Formula	Space group	Case	measured	Theory	Result
Co2B	I4/mcm	+1.5% biaxial strain in the (001) plane	unstrained Co2B (I4/mcm): ordered moment 0.764 μB (for Co, saturation magnetization)	PBE	average DOS within approximately ±0.2 eV of the Fermi level 1.169 states/eV per atom; spin polarization near EF -53.21 %; largest local spin magnetic moment μ_spin 1.051 μB; total energy per atom referenced to zero strain 5.435 meV per atom; half-trace of the in-plane stress tensor (compression negative) 6.133 GPa
ordered W0.5Mo0.5S3	P4/mmm, tetragonal	-	-	PBEsol	calculated density 3.938 g/cm³; average distance from each atom to its closest neighbor 2.315 Å; lattice constant a 4.633 Å; cell parameter along the c axis 9.274 Å; mean bond length between the Mo site and its 6 nearest neighbours 2.320 Å
delta-H2Ti	-	-	volume 7.25 Å³/atom (diffraction)	PBEsol	V/N 7.0 Å3/atom
GeSe	-	sheet	-	PBEsol	E_vac − E_CBM 3.42 eV